DFT results

marcasite-type OsP2 (space group Pnnm); GW (G0W0 from LDA) (remark: doubtful: the step to a band edge, which was taken from another method's bands, may not hold here); calculated minimum vertical band gap 0.784 eV
RbN3 (space group P4/mmm), +3% biaxial strain in the (100) plane, other dimensions held; PBEsol0; calculated minimum vertical band gap 5.566 eV
barium trisulfide (space group No. 113); DFT-PBEsol; calculated minimum vertical band gap 1.332 eV [observed: BaS3 (P-421m): optical gap 2.6 eV (give or take 0.1, at room temperature, from a Tauc plot of transmittance, on a polycrystalline film)]
wurtzite GaN (space group P63mc), at 3 GPa; GW (G0W0 from PBE); calculated minimum vertical band gap 3.247 eV [observed: GaN (2H, P63mc) at ambient pressure: band gap 3.4 eV]
KNa2CuO2 (space group No. 107), 8 GPa; DFT (LDA); calculated minimum vertical band gap 2.316 eV
cubic barium metastannate (space group No. 221), 20 GPa; GW (G0W0 from PBE); calculated minimum vertical band gap 4.325 eV [observed: BaSnO3 (cubic perovskite, Pm-3m) at ambient pressure: smallest direct gap 3.1 eV (single crystal, optical transmission)]
ordered Mg0.5Hg0.5S (space group No. 115), uniaxial strain ε = -3% along [001]; PBE+D3(BJ); calculated minimum vertical band gap 1.117 eV
LiBaAs (space group No. 187), 0.5 GPa; GW (G0W0 from PBE); calculated minimum vertical band gap 1.126 eV
BeTe (space group F-43m), +1.6% biaxial strain in the (001) plane, other dimensions held; GW (G0W0 from PBE); calculated minimum vertical band gap 4.603 eV [observed: unstrained BeTe (zinc blende, F-43m): smallest direct gap 4.1 eV (300 K, optical reflection)]
potassium metatantalate (space group No. 221); DFT-r2SCAN; calculated minimum vertical band gap 3.239 eV [observed: smallest direct gap 4.35 eV (single crystal, spectroscopic ellipsometry)]
2H-LiNbS2 (space group No. 194), 6 GPa; PBE0@PBE; calculated minimum vertical band gap 2.794 eV
chalcopyrite magnesium germanium diphosphide; HSE06@PBE; calculated minimum vertical band gap 2.048 eV [observed: MgGeP2 (sphalerite, F-43m): band gap 2.0 eV]